DFT results

crystal & space group & case & theory & result & lab value \\
\hline
CuZn5O6 & Cm & - & MACE-MPA-0 (machine-learned potential) & G$_{VRH}$ 33.64 GPa; polycrystalline Young's modulus (Hill) 92.72 GPa; Poisson's ratio (Voigt–Reuss–Hill average) 0.378; polycrystalline longitudinal sound velocity 5.613 km s⁻¹; polycrystalline shear wave velocity 2.485 km s⁻¹; Debye temperature Θ$_D$ from the average sound velocity 361.2 K & - \\
zinc-blende ZnSe & - & - & r²SCAN & G$_{VRH}$ 30.78 GPa; polycrystalline Young's modulus (Hill) 79.87 GPa; C$_{11}$ 91.06 GPa; C$_{12}$ 52.96 GPa; C$_{44}$ 42.46 GPa & shear modulus = 29.1 GPa, Young's modulus = 69.6 GPa, C11 = 81 GPa (cubic, 293 K), C12 = 50.6 GPa (295 K, ultrasonic pulse echo), C44 = 40.7 GPa (cubic, single crystal, 298 K) \\
calcium gallium vanadium oxide Ca$_2$GaVO$_6$ & P2$_1$/c & - & CHGNet 0.3.0 (machine-learned potential) & G$_{VRH}$ 64.71 GPa; polycrystalline Young's modulus (Hill) 169.6 GPa; Poisson's ratio (Voigt–Reuss–Hill average) 0.310; polycrystalline longitudinal sound velocity 7.319 km s⁻¹; polycrystalline shear wave velocity 3.839 km s⁻¹; Debye temperature Θ$_D$ from the average sound velocity 570.9 K & - \\
intermetallic TlGaBi$_2$ & P4/mmm & with the lattice vectors of TlInBi$_2$ & SevenNet-0 (machine-learned potential) & G$_{VRH}$ 3.34 GPa; polycrystalline Young's modulus (Hill) 9.63 GPa; C$_{11}$ 34.35 GPa; C$_{12}$ 30.43 GPa; C$_{13}$ 23.95 GPa; C$_{33}$ 29.29 GPa & - \\
MoFeCo3Cu3 & P-4m2 & - & MACE-MPA-0 (machine-learned potential) & G$_{VRH}$ 77.95 GPa; polycrystalline Young's modulus (Hill) 202.9 GPa; C$_{11}$ 236.1 GPa; C$_{12}$ 140.5 GPa; C$_{13}$ 137.5 GPa; C$_{33}$ 231.2 GPa & - \\
Bi3PO7 & P-1 & - & SevenNet-0+D3(BJ) (machine-learned potential) & G$_{VRH}$ 42.71 GPa; polycrystalline Young's modulus (Hill) 110.5 GPa; Poisson's ratio (Voigt–Reuss–Hill average) 0.294; polycrystalline longitudinal sound velocity 4.059 km s⁻¹; polycrystalline shear wave velocity 2.194 km s⁻¹; Debye temperature Θ$_D$ from the average sound velocity 309.3 K & - \\
rock-salt potassium bromide & - & - & TPSS & G$_{VRH}$ 7.07 GPa; polycrystalline Young's modulus (Hill) 17.77 GPa; C$_{11}$ 26.88 GPa; C$_{12}$ 4.77 GPa; C$_{44}$ 5.21 GPa & shear modulus = 7.85 GPa, Young's modulus = 26.9 GPa (cubic, single crystal), C11 = 35 GPa (single crystal, 298 K, adiabatic), C12 = 5.8 GPa (adiabatic), C44 = 5.05 GPa (adiabatic) \\
ordered W$_{0.25}$Mo$_{0.75}$S$_2$ & Pmm2 & - & PET-OMAD-S+D3(BJ) (machine-learned potential) & G$_{VRH}$ 51.72 GPa; polycrystalline Young's modulus (Hill) 128.1 GPa; Poisson's ratio (Voigt–Reuss–Hill average) 0.238 & - \\
intermetallic FePtNi$_6$ & P4/mmm & - & EAM (force field) & G$_{VRH}$ 70.99 GPa; polycrystalline Young's modulus (Hill) 188.9 GPa; C$_{11}$ 241.6 GPa; C$_{12}$ 158.4 GPa; C$_{13}$ 163.7 GPa; C$_{33}$ 218.5 GPa & - \\
Br$_2$KPSn & P$\bar{6}$m2 & - & PET-MAD-S 1.6 (machine-learned potential) & G$_{VRH}$ 13.99 GPa; polycrystalline Young's modulus (Hill) 36.09 GPa; C$_{11}$ 45.82 GPa; C$_{12}$ 26.27 GPa; C$_{13}$ 11.51 GPa; C$_{33}$ 67.83 GPa & - \\
C$_2$SiTi & P3m1 & - & MACE-MPA-0 (machine-learned potential) & G$_{VRH}$ 66.29 GPa; polycrystalline Young's modulus (Hill) 175.5 GPa; C$_{11}$ 296.6 GPa; C$_{12}$ 152.8 GPa; C$_{13}$ 90.65 GPa; C$_{33}$ 251.6 GPa & - \\
YAlO3 & R32 & - & GGA-PBE & G$_{VRH}$ 73.43 GPa; polycrystalline Young's modulus (Hill) 192.7 GPa; C$_{11}$ 302.4 GPa; C$_{12}$ 145.2 GPa; C$_{13}$ 111.7 GPa & - \\